DFT results

| formula | symmetry | system | theory | cell volume per atom [Å³ per atom] | experiment |
|---|---|---|---|---|---|
| Rb2AgCuTe2 | P-6m2 | - | HSE06 | 33 | - |
| C3H9ClSi | P2_1/m | - | r2SCAN+D3(BJ) | 11 | volume = 11.72 Å³/atom (157 K, diffraction) |
| HfRh3B | Pm-3m | - | PBEsol | 14 | - |
| Zr2V3Cu | R-3m | - | r²SCAN | 16 | - |
| NbRhNi2 | P4/mmm | - | PET-OMat-S (machine-learned potential) | 13 | - |
| C18H8N4O2 | P2_1/c | 4 GPa | rVV10 | 8 | C18H8N4O2 (P21/c) at ambient pressure: volume = 10.16 Å³/atom (296 K, diffraction) |
| MgSn2S2Se | I4mm | - | PET-OMAD-S (machine-learned potential) | 23 | - |
| FePtNi14 | Amm2 | -2.25% biaxial strain in the (100) plane | r²SCAN | 11 | - |
| sigma-Ta2Al | P42/mnm | +1% uniaxial strain along [100] | PBEsol | 17 | - |
| Pb5SnS5Se | Pm | [100] axis strained uniaxially by -1% | PBEsol | 26 | - |
| PdPt2Sb2 | R-3m | - | SG4 | 19 | - |
| SrIr2SiGe | I4mm | - | PBEsol | 18 | - |
| Zn2SSe | Cm | Cm order with 44% unlike pairs | r²SCAN | 21 | - |
| TiCu2Al | P6_3/mmc | -0.75% (0001) biaxial strain | r²SCAN | 14 | unstrained TiCu2Al (Fm-3m): volume = 13.66 Å³/atom (diffraction) |
| COS | R3m | - | rVV10 | 20 | - |
| Tl2O | R-3m | [11-20] axis strained uniaxially by +1.5% | LDA | 22 | unstrained Tl2O (R-3m): volume = 22.51 Å³/atom (diffraction) |